Simulation summary

Ba2Eu2InGa3Al4 (I4mm) was studied in HSE06, where its formation energy equals -0.4 eV atom⁻¹.

MgVI4 (#10) was studied in r2SCAN+D3(BJ)-ATM, where its cell volume per atom equals 34 Å^3/atom.

Within PET-OMAD-S (machine-learned potential), Ag2CdGeTe2Se2 (C2) (-1.5% biaxial strain in the (100) plane) is found to have a cell volume per atom of 28 Å^3/atom.

WNi3Pt (#8) was studied in SCAN (remark: doubtful: it includes the strain energy of another functional's geometry), where its formation energy equals -0.2 eV atom⁻¹.

Within HSE06, ZrSnO4 (#119) is found to have a theoretical minimum vertical band gap of 5.302 eV.

Ta2Nb4AsP5 (#8) was studied in r2SCAN, where its cell volume per atom equals 16 Å^3/atom.

NaLi2MoF6 (R-3) (+3% uniaxial strain along [0001], other dimensions held) was studied in HSE06 (remark: without LO-TO splitting), where its highest optical phonon frequency at Γ equals 523 cm⁻¹.

GaAlP2 (P-4m2) (+3% uniaxial strain along [100]) was studied in PBEsol, where its cell length c equals 5.372 Å, its mass density equals 3.200 g cm⁻³, its average nearest-neighbor distance equals 2.363 Å, its shortest Al–X distance (X in the first shell) equals 2.364 Å, its distance from aluminum to the furthest atom in its first coordination sphere equals 2.385 Å and its average lateral strain equals -0.754 %.

Co4CuAgAl4 (#6) was studied in HSE06 (remark: doubtful: the cell isn't fully relaxed), where its D(E) averaged from about 0.4 eV below to about 0.4 eV above E_F equals 0.276 states/eV per atom, its spin polarization around the Fermi energy equals -10.22 %, its maximum atom-resolved spin moment equals 1.944 μ_B and its mixing enthalpy with respect to R3m Co2AgAl2 and R3m Co2CuAl2 equals 34.64 meV/atom.

white tin (Sn) ((110) in-plane biaxial strain of -1%) was studied in PBEsol+D3(BJ), where its cell volume per atom equals 25 Å^3/atom. When unstrained Sn (I41/amd) is measured, the volume is 27.05 Å³/atom (diffraction).

Within HSE06, MoRuIrO6 (P3m1) (+1% biaxial strain in the (0001) plane) is found to have a D(E) averaged from about 0.2 eV below to about 0.2 eV above E_F of 0.163 states/eV per atom, a spin polarization around the Fermi energy of 24.85 %, a maximum atom-resolved spin moment of 1.399 μ_B, a strain energy per atom of 3.646 meV/atom and an avg. in-plane stress (+ = tension) of 5.997 GPa.

Within HSE06, Mn2GaGe (#107) is found to have a magnetization M of 2.0 Bohr magnetons per atom.

Co2Fe7 (#162) was studied in HSEsol (remark: doubtful: the cells may be in different spin or electronic states, so their differences needn't come from the stated change), where its cell volume per atom equals 10 Å^3/atom.

Within r2SCAN, Li2MgZnH6 (R3) (at 3 GPa) is found to have a softest optical mode frequency at q = 0 (negative if unstable) of 158.0 cm⁻¹, an average high-frequency dielectric constant of 4.409, a long-wavelength index of refraction (isotropic average) of 2.100 and an extraordinary minus ordinary refractive index of 0.030.

cotunnite-type PbBr2 (#62) was studied in PBEsol, where its Hill-averaged shear modulus G_H equals 7.39 GPa, its Hill Young's modulus E_H equals 20.00 GPa, its Voigt-Reuss-Hill Poisson ratio ν_VRH equals 0.353, its v_L (polycrystal) equals 2.186 km/s and its transverse sound velocity v_t of the polycrystalline aggregate equals 1.041 km/s.

Within TM, PtSi4C4Sn (#156) ((11-20) in-plane biaxial strain of +0.5%) is found to have a theoretical bandgap of 0.0 eV.

CsRbCaCl4 (#107) was studied in TASK (remark: doubtful), where its electron effective mass equals 0.89 mₑ.

SbSeBr (R3m) was studied in DD-r2SCANH, where its theoretical minimum vertical band gap equals 1.451 eV.

Within r2SCAN, MgZn4Al2 (#12) is found to have a softest optical mode frequency at q = 0 (negative if unstable) of 81.35 cm⁻¹.

Pd3PtAg2S6 (#164) was studied in B1WC, where its cell volume per atom equals 18 Å^3/atom.

Within r2SCAN, Al5P2As3 (#119) (+2% (110) biaxial strain, out-of-plane dimension fixed) is found to have an ε_s of 10.

Within PBEsol, CdZn2Te3 (#9) ((001) in-plane biaxial strain of -1.5%) is found to have a cell volume per atom of 29 Å^3/atom.

VPt2Al (#225) was studied in LDA (VWN), where its D(E) averaged from about 0.2 eV below to about 0.2 eV above E_F equals 1.248 states/eV per atom, its average Fermi velocity equals 2.505 10⁵ m/s, its spin polarization around the Fermi energy equals 43.33 % and its maximum atom-resolved spin moment equals 1.263 μ_B.

chalcopyrite AgInSe2 (-1.5% uniaxial strain parallel to [110]) was studied in PET-OMAD-S (machine-learned potential), where its softest optical mode frequency at q = 0 (negative if unstable) equals 22.11 cm⁻¹.

Within r2SCAN, Mg3Y3AgSi2 (#189) is found to have a mass density of 4.247 g cm⁻³, an average nearest-neighbor distance of 2.879 Å, an a-axis lattice constant of 7.247 Å, a cell length c of 4.329 Å and an Ag-site bond length averaged over the 9 nearest neighbours of 2.894 Å.

Ca2MgO3 (Immm) was studied in HSE06, where its theoretical minimum vertical band gap equals 5.838 eV.

Cu2CdGeSe3Te (#8) was studied in GW (G₀W₀@r2SCAN), where its theoretical bandgap equals 0.3 eV.

Within PBEsol, SnF4 (I41md) (remark: without LO-TO splitting) is found to have a highest optical phonon frequency at Γ of 636 cm⁻¹.

Within r2SCAN, Hg2SnSiAs4 (#82) ((001) in-plane biaxial strain of +1%) is found to have an out-of-plane strain ε_⊥ for the (001) orientation of -1.203 %.

Mg5S3SeTe (#44) was studied in TASK, where its theoretical bandgap equals 3.6 eV.

Within HSE06, VTiCN (#160) (under 7.5 GPa pressure) is found to have a softest optical mode frequency at q = 0 (negative if unstable) of 208.1 cm⁻¹.

Within PBEsol, ZnSnF6 (#148) ((0001) in-plane biaxial strain of +1.5%) (remark: without LO-TO splitting) is found to have a highest optical phonon frequency at Γ of 598 cm⁻¹.